formula  space group  system  measured  method  remark  result
NaBiS2  #166  uniaxial strain ∥ [11-20]: +3%  NaBiS2 (alloy, Fm-3m): band gap 1.4 eV (nanostructure, optical absorption)  revPBE  -  calculated smallest direct gap 1.615 eV
TiCoSi  P-62m  +1% biaxial strain in the (0001) plane  -  revPBE  -  volume 13 Å³ per atom
Cu2MnBr6  -  two-dimensional (2D) nanosheet  -  LDA  -  magnetic moment 0.3 μB per atom
cubic SrF2  Fm-3m  -1% biaxial strain in the (110) plane  unstrained SrF2 (fluorite, Fm-3m): highest zone-centre phonon 383 cm⁻¹ (300 K)  LDA  without LO-TO splitting  highest zone-center phonon 312 cm⁻¹
rock-salt VN  #225  -  -  WC  -  density of states within about 0.2 eV of the Fermi level 0.808 states/eV per atom
HgPbSe2  #156  -  -  MACE-MPA-0 (machine-learned potential)  without LO-TO splitting  highest zone-center phonon 136 cm⁻¹
SiSSe  -  two-dimensional (2D) nanosheet, in the unit cell of GeSSe  -  HSEsol  doubtful  ionization energy 7.0 eV
BaCuMnF7  #15  -  -  PBE+U  -  formation energy -3.0 eV per atom
Mg2CdZnTe4  #8  -  -  GGA-PBE  -  density 4.545 g/cm³; mean distance to the nearest neighbour 2.755 Å; lattice constant a 16.90 Å; lattice constant b 4.554 Å; lattice constant c 7.904 Å; β of the conventional cell 117.8 °
AlGa2P3  #119  -  -  GGA-PBEsol  -  lowest optical phonon at the zone centre (negative if imaginary) 95.60 cm⁻¹; mean electronic relative permittivity 9.817; long-wavelength refractive index (mean over directions) 3.133
Al4Se3S  #156  -  -  LDA  -  calculated smallest direct gap 2.094 eV
HgInAl  #216  -  -  GGA-PBE  -  elastic constant C44 3.80 GPa; Poisson's ratio (Hill average) 0.454; longitudinal speed of sound in a polycrystal 2.470 km/s; transverse speed of sound in a polycrystal 0.718 km/s; elastic Debye temperature 83.09 K
Nb2RuPt  #123  -  -  MACE-MPA-0 (machine-learned potential)  -  volume 17 Å³ per atom
TiN  #194  in the unit cell of MoN  -  GGA-PBE  -  density of states within about 0.2 eV of the Fermi level 0.554 states/eV per atom
PtPdNi2Si4  #6  +2% (010) biaxial strain, out-of-plane dimension fixed  -  LDA  -  density of states within about 0.2 eV of the Fermi level 0.336 states/eV per atom; energy relative to the unstrained cell 12.59 meV/atom; mean in-plane stress, positive in tension 7.632 GPa
AgAl  #59  -  -  GGA-PBE  without LO-TO splitting  highest zone-center phonon 278 cm⁻¹
BaPbHf2O6  P4/mmm  at 5 GPa  -  GGA-PBE  -  lattice constant a 4.146 Å; lattice constant c 8.287 Å; density 9.297 g/cm³; mean distance to the nearest neighbour 2.240 Å; mean distance from the Pb site to its 12 nearest neighbours 2.928 Å
In5N2As3  #160  uniaxial strain ∥ [0001]: +1.6%  -  LDA  -  density of states within about 0.2 eV of the Fermi level 0.162 states/eV per atom
In2Ga2SSe3  P3m1  -0.5% biaxial strain in the (0001) plane  -  LDA  -  energy relative to the unstrained cell 0.408 meV/atom; mean in-plane stress, positive in tension -0.524 GPa
MgTiO3  P4mm  at 15 GPa  MgTiO3 (R-3) at ambient pressure: volume 10.25 Å³/atom (diffraction)  PET-OMAD-S (machine-learned potential)  -  volume 11 Å³ per atom
KAlZr2O6  #38  -  -  GGA-PBE  -  formation energy -2.9 eV per atom
GeSi3  #156  ε_biax = -3% in the (0001) plane  -  CHGNet 0.3.0 (machine-learned potential)  -  lowest optical phonon at the zone centre (negative if imaginary) 71.70 cm⁻¹
Hf2Zr3TiN6  P3m1  -1.2% biaxial strain in the (0001) plane  -  GGA-PBEsol  -  volume 11 Å³ per atom
Pb2SnTiO6  #123  -  -  GGA-PBEsol  -  calculated smallest direct gap 1.803 eV
Li2CO3  #12  -  Li2CO3 (C2/c): volume 9.74 Å³/atom (diffraction)  PET-MAD-S 1.6 (machine-learned potential)  -  volume 9 Å³ per atom
InNaSe  #123  -  -  r²SCAN  doubtful  density of states within about 0.2 eV of the Fermi level 0.328 states/eV per atom
Sc3YAl2N6  #25  -  -  GGA-PBEsol  -  volume 11 Å³ per atom
MnPtCu  #156  -  -  PET-OMat-S (machine-learned potential)  not the ground state  formation energy -0.1 eV per atom
CoTaN2  P-6m2  -  -  GGA-PBE  -  magnetic moment 0.6 μB per atom
In4PAs2Sb  #156  -  -  PET-MAD-S 1.6 (machine-learned potential)  -  lowest optical phonon at the zone centre (negative if imaginary) 35.05 cm⁻¹
NaYAsBr  #123  ε_biax = -3% in the (001) plane  -  GGA-PBEsol  without LO-TO splitting  highest zone-center phonon 226 cm⁻¹
Co2Cu  #140  -  -  GGA-PBE  -  formation energy 0.4 eV per atom